Simulation summary

* (10-10)-oriented hexagonal tantalum(III) nitride surface (P63/mmc), 5.1 Å thick film: r2SCAN+SOC E_vac − EF 3.7 eV; vs observed: TaN (phase not stated): work function = 4.3 eV (film, approximate, gate metal)
* monoclinic BaSrSbVO6 (Pm): PET-OMat-S (machine-learned potential) (remark: doubtful: it relaxed to a cell whose proportions differ from the given one's by over 8%) aggregate shear-wave velocity VS 2.462 km/s, elastic-constant Debye temperature TD 317.7 K
* Sc4PdPtCd2Zn4 (Cm): PET-OMAD-S (machine-learned potential) volume 17 Å³/atom
* rock-salt germanium carbide (Fm-3m), nitrogen at the carbon position, 1 out of 16: SevenNet-l3i5 (machine-learned potential) ΔE_sub -1.8 eV
* (100)-oriented tetragonal MgHg2S2Se surface (I-4m2), 8.4 Å thick film: PET-MAD-S 1.6 (machine-learned potential) surface formation energy 0.3 J m⁻²
* VAlO3 (R-3), (0001) surface, 4.5 Å film: PET-OMat-S (machine-learned potential) surface formation energy 1.4 J m⁻²
* orthorhombic Al2ScN3 (Cmc21): PET-OMAD-S (machine-learned potential) (remark: doubtful: the cell and its end members may not have kept one structure) excess enthalpy over a mechanical mixture of P63mc AlN and P63mc ScN 80.64 meV per atom
* monoclinic ordered Ta0.75Nb0.25AsP (Cm): PBEsol ΔHf -0.6 eV per atom
* (010)-oriented orthorhombic VTiO4 surface (Cmmm), 13.0 Å thick film: RPBE magnetization M 0.2 μB/atom
* NaInS2 (R-3m), (11-20) surface, 3.8 Å film: PBEsol ionization potential (IP) 5.8 eV
* monoclinic MnCdCl4 (P2/m), ultrathin sheet, 1-layer slab: PBE+U calculated energy band gap 3.5 eV
* (10-11)-oriented rhombohedral diindium trisulfide surface (R-3c), 5.5 Å thick film: PW91 ionization potential (IP) 6.2 eV
* trigonal AlSc2N3 (P-3m1): PBE volume 11 Å³/atom
* trigonal ordered W0.5Mo0.5SSe (P3m1), bromine at the sulfur position (next to 3 Mo), 1 out of 8: r2SCAN (remark: doubtful) total spin magnetic moment of the cell 0.080 μB, highest spin magnetic moment among all atomic sites 0.024 μB
* monoclinic ordered Hf0.5Zr0.5Cl4 (P2): SevenNet-l3i5+D3(BJ) (machine-learned potential) ΔHf -1.9 eV per atom
* hcp iridium (P63/mmc), neutral vacancy, 36 atoms/cell: PBE mean outward displacement of first-shell atoms from the defect site -0.043 Å, maximum displacement of a host atom from its unrelaxed position 0.054 Å
* trigonal platinum ditelluride (P-3m1): PBE+D3(BJ) volume 24 Å³/atom; vs observed: volume = 24.43 Å³/atom (diffraction)
* cubic Ir3V (Pm-3m), neutral hydrogen interstitial, 32 atoms/cell: r2SCAN maximum displacement of a host atom from its unrelaxed position 0.104 Å
* (010)-oriented orthorhombic WVGe2Si2 surface (Cmmm), 12.0 Å thick film: WC D(E) averaged from about 0.2 eV below to about 0.2 eV above EF 0.530 states/eV per atom
* Ta3Nb3P4N2 (P1): PBEsol excess enthalpy over a mechanical mixture of C2 TaNbP2 and C2 TaNbN2 267.8 meV per atom
* (11-20)-oriented trigonal ordered MgS0.5Se0.25Te0.25 surface (P3m1), 10.5 Å thick film: PBEsol average nearest-neighbor distance 2.465 Å, geometric slab thickness excluding atomic radii 9.569 Å, minimum interatomic distance 2.352 Å
* hexagonal YLaH6O6 (P-6): PBEsol ΔHf -2.0 eV per atom
* scrutinyite-type tin(IV) oxide: PW91 calculated smallest direct gap 1.435 eV; vs observed: SnO2 (Pbcn): band gap = 3.74 eV (film, optical transmission)
* rhombohedral aluminum(III) oxide (R-3), cadmium at the aluminum position (site 2 of 3), 1 out of 16: PBEsol (remark: doubtful: it includes the strain energy of another functional's geometry) ΔE_sub 7.9 eV
* monoclinic HgPtPdTe3 (C2/m): optB88-vdW D(E) averaged from about 0.4 eV below to about 0.4 eV above EF 0.305 states/eV per atom, excess enthalpy over a mechanical mixture of P-3m1 Pt2HgTe3 and P-3m1 Pd2HgTe3 3.146 meV per atom
* alpha-titanium aluminium carbide 312, molybdenum at the titanium position (3-fold site), 16.7% Mo-doped: r2SCAN (remark: doubtful: the average over energy may be far from the value at the Fermi level itself, and can even change the other way) D(E) averaged from about 0.4 eV below to about 0.4 eV above EF 0.311 states/eV per atom
* cubic elemental iron (Fm-3m): PBEsol (remark: doubtful) lattice parameter a 3.402 Å, crystal density 9.419 g/cm3, average nearest-neighbor distance 2.406 Å, minimum interatomic distance 2.406 Å; vs observed: Fe (Fm-3m): a = 3.577 Å (nanostructure); Fe (α, Im-3m): density = 7.87 g/cm³
* orthorhombic ordered MgSe0.5Te0.5 (Pmn21): r2SCAN lattice parameter a 4.381 Å, unit-cell edge length b 7.642 Å, lattice constant c 7.100 Å
* β-cobalt monoaluminide: PBE ΔHf -0.6 eV per atom; vs observed: formation enthalpy = -113 kJ/mol, or -0.585 eV/atom
* tetragonal ordered Sc0.5Al0.25Ga0.25N (P4/mmm), neutral antisite aluminum on the scandium sublattice, 32-atom supercell, referenced to the pure elements: PET-OMat-S (machine-learned potential) formation enthalpy 1.3 eV
* monoclinic ordered In0.5Al0.5Sb0.5P0.5 (Cm): PBEsol+D3(BJ) (remark: doubtful: it includes the strain energy of another functional's geometry) excess enthalpy over a mechanical mixture of R3m InAlSb2 and R3m InAlP2 19.06 meV per atom
* (110)-oriented CsCl-type nickel monoaluminide surface, 8.1 Å thick film: EAM (force field) surface formation energy 1.1 J m⁻²